DFT (r2SCAN) predicts that RuGaBiO6 (space group #102) has a rigidity modulus of 90.1 GPa, a Young's modulus of 231 GPa, a Poisson's ratio of 0.28, a ρ_calc of 7.61 g/cm³, a bulk modulus of 173 GPa and a universal anisotropy index A^U of 1.8.

DFT (r2SCAN) predicts that VUB4 (space group #55) has a rigidity modulus of 211 GPa, a Young's modulus of 483 GPa, a Poisson's ratio of 0.14, a ρ_calc of 9.15 g/cm³, a bulk modulus of 224 GPa and a universal anisotropy index A^U of 0.47.

DFT (r2SCAN) predicts that Sc12Co6Zn (space group Im-3) has a rigidity modulus of 32.3 GPa, a Young's modulus of 84.4 GPa, a Poisson's ratio of 0.31, a ρ_calc of 4.46 g/cm³, a bulk modulus of 72.6 GPa and a universal anisotropy index A^U of 0.26.

DFT (r2SCAN) gives NiPS (space group #198) a rigidity modulus of 69.6 GPa, a Young's modulus of 175 GPa, a Poisson's ratio of 0.26, a ρ_calc of 4.75 g/cm³, a bulk modulus of 120 GPa and a universal anisotropy index A^U of 0.04.

DFT (r2SCAN) predicts that SnIrLa (space group #189) has a rigidity modulus of 39.8 GPa, a Poisson's ratio of 0.34, a ρ_calc of 10.8 g/cm³, a bulk modulus of 112 GPa, a universal anisotropy index A^U of 0.23 and a Pugh's ductility index (B/G) of 2.82.

DFT (r2SCAN) gives Ga2ZnSc3 (space group #164) a rigidity modulus of 46.7 GPa, a Young's modulus of 118 GPa, a Poisson's ratio of 0.27, a ρ_calc of 5.08 g/cm³, a bulk modulus of 84.8 GPa and a universal anisotropy index A^U of 2.9.

r2SCAN+rVV10 gives GaCdSbS (space group #160) a rigidity modulus of 25.9 GPa, a Young's modulus of 67.6 GPa, a Poisson's ratio of 0.31, a ρ_calc of 5.21 g/cm³, a bulk modulus of 57.9 GPa and a universal anisotropy index A^U of 0.86.

DFT (r2SCAN) gives PdNi5 (space group #65) a rigidity modulus of 91.8 GPa, a Young's modulus of 240 GPa, a Poisson's ratio of 0.31, a ρ_calc of 9.77 g/cm³, a bulk modulus of 209 GPa and a universal anisotropy index A^U of 0.63.

DFT (r2SCAN) predicts that GaInAg (space group #216) has a rigidity modulus of 12.8 GPa, a Young's modulus of 35.8 GPa, a Poisson's ratio of 0.40, a ρ_calc of 7.40 g/cm³, a bulk modulus of 61.5 GPa and a universal anisotropy index A^U of 0.71.

r2SCAN+rVV10 gives WZnO4 (space group #15) a rigidity modulus of 41.8 GPa, a Young's modulus of 104 GPa, a Poisson's ratio of 0.24, a ρ_calc of 7.36 g/cm³, a bulk modulus of 42.5 GPa and a universal anisotropy index A^U of 3.1. Measurements on WZnO4 (P2/c) find a density of 7.87 g/cm³ and a bulk modulus of 153 GPa (ultrasonic velocities).

r2SCAN+rVV10 gives K2PtCl6-type ZrRb2Cl6 a rigidity modulus of 9.6 GPa, a Young's modulus of 24.4 GPa, a Poisson's ratio of 0.28, a ρ_calc of 3.10 g/cm³, a bulk modulus of 18.1 GPa and a universal anisotropy index A^U of 0.47. Experiment gives it a density of 2.94 g/cm³ (298 K).

DFT (r2SCAN) predicts that CrB2 (space group #166) has a rigidity modulus of 251 GPa, a Young's modulus of 579 GPa, a Poisson's ratio of 0.15, a ρ_calc of 5.25 g/cm³, a bulk modulus of 278 GPa and a universal anisotropy index A^U of 0.02. When CrB2 (AlB2 type, P6/mmm) is measured, the density is 5.16 g/cm³ (X-ray density). When CrB2 (P6/mmm) is measured, the shear modulus is 175 GPa (single crystal, 300 K, rectangular parallelepiped resonance), the Young's modulus is 540 GPa, the Poisson's ratio is 0.206 (single crystal, 300 K, rectangular parallelepiped resonance) and the bulk modulus is 230 GPa (powder, high-pressure X-ray diffraction).

DFT (r2SCAN) gives Ba2GeO4 (space group #11) a rigidity modulus of 18.4 GPa, a Young's modulus of 49.3 GPa, a Poisson's ratio of 0.34, a ρ_calc of 5.41 g/cm³, a bulk modulus of 47.0 GPa and a universal anisotropy index A^U of 1.3. Experimentally, Ba2GeO4 (orthorhombic, Pnma) has a density of 5.71 g/cm³.

DFT (r2SCAN) gives PdZr6As2 (space group #189) a rigidity modulus of 65.8 GPa, a Young's modulus of 169 GPa, a Poisson's ratio of 0.28, a ρ_calc of 7.36 g/cm³, a bulk modulus of 129 GPa and a universal anisotropy index A^U of 0.15.

DFT (r2SCAN) gives CoLaPN (space group #129) a rigidity modulus of 95.6 GPa, a Young's modulus of 240 GPa, a Poisson's ratio of 0.26, a ρ_calc of 6.96 g/cm³, a bulk modulus of 163 GPa and a universal anisotropy index A^U of 0.04.

DFT (r2SCAN) gives Al (space group #213) a rigidity modulus of 20.5 GPa, a Young's modulus of 56.7 GPa, a Poisson's ratio of 0.38, a ρ_calc of 2.72 g/cm³, a bulk modulus of 80.7 GPa and a universal anisotropy index A^U of 0.22. Measurements on Al (Fm-3m) find a shear modulus of 25 GPa, a Young's modulus of 70 GPa (thin rod) and a bulk modulus of 70 GPa. Measurements on Al (phase not stated) find a Poisson's ratio of 0.35 (298 K, approximate, includes dilute alloys) and a density of 2.7 g/cm³ (4.2 K, 99.7% purity).